Calculated properties

1. C$_{5}$H$_{4}$N$_{2}$O$_{2}$ in P2$_{1}$/m, external pressure of 4 GPa: r2SCAN+D3(BJ)-ATM mean atomic volume 8 A^3/atom; vs observed: C5H4N2O2 (P21/m) at ambient pressure: volume = 10.17 Å³/atom (293 K, diffraction)
2. In$_{5}$P$_{2}$As$_{3}$ in I$\bar{4}$m2, biaxially strained by -0.8% in the (110) plane: PBEsol E(ε) − E(0) 0.860 meV per atom, direction-averaged in-plane stress σ$_{ip}$ (positive for tension) -0.638 GPa
3. SrSnZr$_{2}$O$_{6}$ in R3: v2-sregTM electron effective mass 1.90 m0
4. Mn2CoPtNi2 in P4mm: LDA enthalpy of formation 0.1 eV per atom
5. NiAu2 in Cmmm, Cmmm order: SCAN mean atomic volume 15 A^3/atom
6. La$_{3}$Pd$_{2}$ in I4/mmm, fixed La$_{3}$Cu$_{2}$ cell: PBEsol N(E) within ~0.2 eV of E$_{F}$ 1.076 states/eV per atom
7. K2CoAs2 in Cmcm: PBE total magnetic moment per atom 0.2 μB/atom
8. C$_{2}$H$_{6}$Se$_{6}$ in P2$_{1}$/c, uniaxial [010] strain of -1.5%: vdW-DF3-opt2 (remark: doubtful) directionally averaged hole effective mass (harmonic mean) 3.841 m0
9. CoTa$_{2}$Ge$_{2}$ in C2/m: MACE-MPA-0 (machine-learned potential) enthalpy of formation -0.3 eV per atom
10. PbAs$_{2}$S$_{4}$ in R$\bar{3}$m: rev-vdW-DF2 enthalpy of formation -0.3 eV per atom
11. iodine(V) fluoride in Cmc2$_{1}$: evGW0@PBEsol calculated energy gap 9.3 eV
12. Ta$_{3}$Ti$_{5}$ in R32: MACE-MPA-0 (machine-learned potential) mean atomic volume 18 A^3/atom